1. ordered Ge0.25Si0.75C (space group P3m1, no. 156): HSE06@PBE calculated smallest direct gap 4.367 eV
2. SrAl4O7 (space group C2/c), -3.6% uniaxial strain along [100], other dimensions held: HSE06@PBE calculated smallest direct gap 5.747 eV; vs experimental value: SrAl4O7 (C2/c): optical gap = 5.11 eV (powder, doped with 15% Dy3+, combustion synthesis, UV absorption)
3. B3 zinc oxide: PBE calculated smallest direct gap 0.630 eV; vs experimental value: band gap = 3.27 eV (zinc blende)
4. HfZr3O8 (space group P-4m2), +1.6% biaxial strain in the (001) plane, other dimensions held: GW (G₀W₀@PBE) calculated smallest direct gap 5.487 eV
5. ScInGa2O6 (space group P-3m1, no. 164): GW (G₀W₀@PBEsol) calculated smallest direct gap 3.840 eV
6. lithium bromide (space group P6_3/mmc, no. 194), -2% biaxial strain in the (10-10) plane: GW (G₀W₀@PBE) calculated smallest direct gap 7.105 eV; vs experimental value: unstrained LiBr (Fm-3m): band gap = 7.6 eV
7. GeSb2Se4, two-dimensional structure: PBE (remark: doubtful: the gap is so narrow that the bands may be crossed or inverted) calculated smallest direct gap 0.396 eV
8. ordered Cd0.25Zn0.75S (space group P3m1, no. 156), +1.5% biaxial strain in the (10-10) plane, other dimensions held: HSE06@PBE calculated smallest direct gap 2.358 eV; vs experimental value: Cd0.25Zn0.75S (alloy, P63mc): band gap = 3.2 eV (film, optical absorption)